Crystal  Symmetry  Theory  Remark  Result  observed
rock-salt SrSe  -  LDA  -  isotropic shear modulus 31.5 GPa; isotropic Young's modulus 78.2 GPa; isotropic Poisson's ratio 0.239; elastic constant C11 120 GPa; elastic constant C12 15.2 GPa; elastic constant C13 15.2 GPa  -
chalcopyrite-type ZnSiP2  -  BEEF-vdW  -  lattice constant a 5.433 Å; lattice constant c 10.527 Å  a = 5.4, c = 10.44 Å
FeAl  Pm-3m  vdW-DF2  -  volume 12.3 Å³ per atom  volume 12.32 Å³/atom (diffraction)
mullite-type BiMn2O5  -  r2SCAN  -  elastic constant C33 289 GPa; elastic constant C44 83.1 GPa; elastic constant C66 71.4 GPa  -
defect chalcopyrite HgGa2Se4  I-4  vdW-DF2  -  volume 29.4 Å³ per atom  -
K4Si23  Pm-3n  revTPSS  -  longitudinal speed of sound 7.83 km/s; transverse speed of sound 4.70 km/s; Debye temperature 569 K  Debye temperature 577 K (type-I clathrate)
C15 ZrCr2  -  PBE  -  bulk modulus 180 GPa  bulk modulus 162 GPa (C15)
K3B6O10Br  R3m  r2SCAN  -  cohesive energy 5.98 eV per atom  -
CsSbS2  P21/c  r2SCAN  -  calculated least direct gap 2.28 eV  -
Fe2BP3O12  P63/m  r2SCAN+U  in its own antiferromagnetic order  magnetic moment 0.00 μB per atom  -
rock-salt RbCl  Fm-3m  PBE0  -  electronic permittivity 2.19  electronic permittivity 2.19 (rock-salt, square of optical refractive index)
OsGe2  C2/m  PBE0  -  volume 15.5 Å³ per atom  -
chalcopyrite CdSiP2  -  HSE06+D3  -  elastic constant C33 117 GPa; elastic constant C44 59.5 GPa; elastic constant C66 56.6 GPa  -
alpha-Na2B4O7  -  r2SCANh  -  volume 11.2 Å³ per atom  volume 11.34 Å³/atom (298 K, diffraction)
C15 HoPt2  -  r2SCAN+rVV10  -  volume 18.2 Å³ per atom  volume 18.23 Å³/atom (diffraction)
CaCl2-type CaBr2  -  PET-OMat (a learned potential that was trained on PBE), at its own relaxed structure and not DFT's  -  formation energy -2.05 eV per atom  formation enthalpy -682.8 kJ/mol, or -2.359 eV/atom
rock-salt HfN  Fm-3m  PBE+D3  -  lattice constant a 4.517 Å  a = 4.52 Å (fcc)
NaSi3BO8  P-1  BEEF-vdW  -  bulk modulus 76 GPa  bulk modulus 69.8 GPa (triclinic feldspar, B ordered in T1o, single crystal, 300 K, high-pressure single-crystal X-ray diffraction)
FeGe(OH)6  P1  HSEsol  -  volume 7.3 Å³ per atom  -
orthorhombic CuGeO3  -  HSE06+D3  -  spin moment of Cu 0.76 μB  -
schreibersite (Fe3P)  -  r2SCAN+rVV10  -  elastic constant C33 295 GPa; elastic constant C44 87.6 GPa; elastic constant C66 114 GPa  -
L12 HfRh3  -  LDA  -  formation energy -0.75 eV per atom  -
OsTe2  Pa-3  revPBE  -  volume 22.9 Å³ per atom  volume 21.81 Å³/atom (diffraction)
L12 LuPt3  -  B3LYP  -  magnetic moment 0.00 μB per atom  -